Simulation summary

When unstrained ZnSnAs2 (chalcopyrite, I-42d) is measured, the band gap is 0.73 eV (300 K). evGW@r²SCAN gives chalcopyrite ZnSnAs2 in I-42d (-0.5% biaxial strain in the (001) plane) a theoretical band gap of 0.68 eV.

Experiment gives Ga2Te3 (sphalerite type, F-43m) a band gap of 1.1 eV. B3PW91 gives monoclinic gallium telluride (Ga2Te3) in P21/m a theoretical band gap of 0.94 eV.

r²SCAN gives hexagonal Cu-In-Sn compound CuInSn in P63mc a volume of 21.6 Å³ per atom.

r²SCAN gives tetragonal zinc lead phosphide (ZnPbP2) in I-42d ((001) plane strained biaxially by +1%) an energy relative to the unstrained cell of 1.434 meV/atom and a mean in-plane stress, positive in tension of 0.951 GPa.

GGA-PBEsol gives Ca2Br3F in Pn-3m (remark: doubtful: the cell and its end members may not have kept one structure) an energy of mixing from CaF2 and CaBr2 in the Fm-3m structure of 225.6 meV/atom.

vdW-DF3-opt2 predicts that rhombohedral gallium aluminum antimonide (GaAl6Sb7) in R3m has an energy of formation of -0.18 eV per atom.

GAM gives tetragonal zirconium titanium tungsten carbide (Zr2Ti3WC6) in P4/mmm a density of states within about 0.4 eV of the Fermi level of 0.297 states/eV per atom.

In experiments on AlPS4 (P222), the volume is 23.99 Å³/atom (diffraction). OFR2 predicts that tetragonal AlPS4 in I-4 has a volume of 22.0 Å³ per atom.

TM gives tetragonal W-Pt-Cu compound WPt2Cu in P4/mmm ((100) plane strained biaxially by +1.5%) a volume of 14.5 Å³ per atom.

Measurements on WO3 (P21/c) find a band gap of 2.7 eV. HISS+SOC gives ReO3-type WO3 a theoretical band gap of 2.15 eV.

PET-OMAD-S (machine-learned potential) predicts that tetragonal Pd-Tl compound Pd7Tl in I4/mmm (remark: without LO-TO splitting) has a top optical phonon of 215 cm⁻¹.

evGW@r²SCAN predicts that rhombohedral GaAl4Sb2As3 in R3m has a theoretical smallest direct gap of 1.181 eV.

r²SCAN predicts that Ti3Mo3Au2 in R32 has a volume of 16.1 Å³ per atom.

HSE predicts that monoclinic KRbMg3GeP4 in P2 (-1.2% [001] uniaxial strain) has a theoretical smallest direct gap of 2.039 eV, an energy relative to the unstrained cell of 0.306 meV/atom and a uniaxial stress, positive in tension of -0.334 GPa.

GGA-PBEsol predicts that triclinic Cs2Au2ZrS3Se in P1 has a theoretical smallest direct gap of 1.400 eV.

revM11 predicts that tetragonal manganese zinc telluride (MnZn3Te4) in P-42m has a largest spin moment on one atom of 4.536 μB.